Crystal & Space group & Case & experimental value & Functional & Remark & Result \\
\hline
MoNb2ZrN4 & P2/m & -1.6% [010] uniaxial strain & - & DFT-PBEsol & - & volume per atom 10.7 Å^3/atom \\
KCsS & F-43m & - & - & GW (G₀W₀@PBE) & - & calculated minimum vertical band gap 4.106 eV \\
rock-salt TiN & Fm-3m & -3% uniaxial strain along [001] & unstrained TiN (Fm-3m): volume 9.49 Å³/atom (diffraction) & DFT-PBEsol & - & volume per atom 9.1 Å^3/atom \\
W4S5Te3 & Pm & - & - & HSE06@PBE & - & calculated minimum vertical band gap 1.561 eV \\
Sn2NiPtZr2 & R3m & +1.5% [1-100] uniaxial strain & - & GW (G₀W₀@PBE) & - & calculated E_g 0.92 eV \\
Pb2ScTaO6 & P4/mmm & at 2 GPa & - & DFT (r2SCAN) & doubtful & harmonic mean of the directional hole effective masses 0.511 m_e \\
Zn5CdS3Se3 & Cm & (001) in-plane biaxial strain of -1.5%, no out-of-plane cell relaxation & - & Stillinger-Weber (force field) & - & elastic strain energy 5.291 meV atom⁻¹; average in-plane normal stress (+ tensile, − compressive) -2.666 GPa \\
MnFeAl2 & P4/mmm & - & - & DFT-PBE & - & density of electronic states g(E) within roughly 0.2 eV on either side of the Fermi level 0.925 states/eV per atom; average v_F 2.438 10⁵ m/s; degree of spin polarisation around E_F -74.99 %; maximum site-projected spin moment 2.111 μ_B \\
Al5Cu & Pmmn & - & - & DFT (r2SCAN) & - & distance from Cu to its farthest first-shell neighbor 2.836 angstrom \\
L10 FePt & P4/mmm & at 10 GPa & FePt (P4/mmm): ordered moment 2.8 μB (for Fe, by neutron diffraction, on a bulk sample) & DFT (r2SCAN) & - & density of electronic states g(E) within roughly 0.2 eV on either side of the Fermi level 0.564 states/eV per atom; average v_F 5.840 10⁵ m/s; degree of spin polarisation around E_F -49.79 %; maximum site-projected spin moment 3.161 μ_B \\
MnLiAs & P4/nmm & (001) biaxial strain, ε = -0.5% & unstrained MnLiAs (tetragonal, antiferromagnetic, P4/nmm): ordered moment 3.72 μB (for Mn, 1.6 K, neutron powder diffraction) & rSCAN & - & maximum site-projected spin moment 4.062 μ_B; elastic strain energy 0.359 meV atom⁻¹; average in-plane normal stress (+ tensile, − compressive) -0.564 GPa \\
rock salt cesium chloride & Fm-3m & - & CsCl (Pm-3m): band gap 8.3 eV & GW (G₀W₀@PBE) & - & calculated E_g 7.57 eV \\
MoTiN2 & Cc & (100) biaxial strain, ε = -0.75% & - & DFT (r2SCAN) & - & lattice parameter along the a axis 5.789 angstrom; cell length b 9.949 angstrom; unit-cell parameter c 5.471 angstrom; crystal density 7.245 g/cm^3; mean nearest-neighbour (NN) spacing 2.125 angstrom; distance from nitrogen to the closest atom in its first coordination shell 2.104 angstrom \\
Cr3MnSe4 & P2/m & - & - & PET-OMat-S (machine-learned potential) & not the ground state & G_Hill 22.35 GPa; VRH-averaged elastic modulus E 57.37 GPa \\
Al2YN3 & P-3m1 & - & - & DFT (r2SCAN) & - & G_Hill 127.3 GPa; VRH-averaged elastic modulus E 319.8 GPa; elastic stiffness coefficient c11 403.1 GPa; elastic stiffness coefficient c12 145.0 GPa; elastic stiffness coefficient c13 85.96 GPa \\
Ni16Gd6Ge7 & Fm-3m & - & - & PBE+U & - & maximum site-projected spin moment 6.950 μ_B \\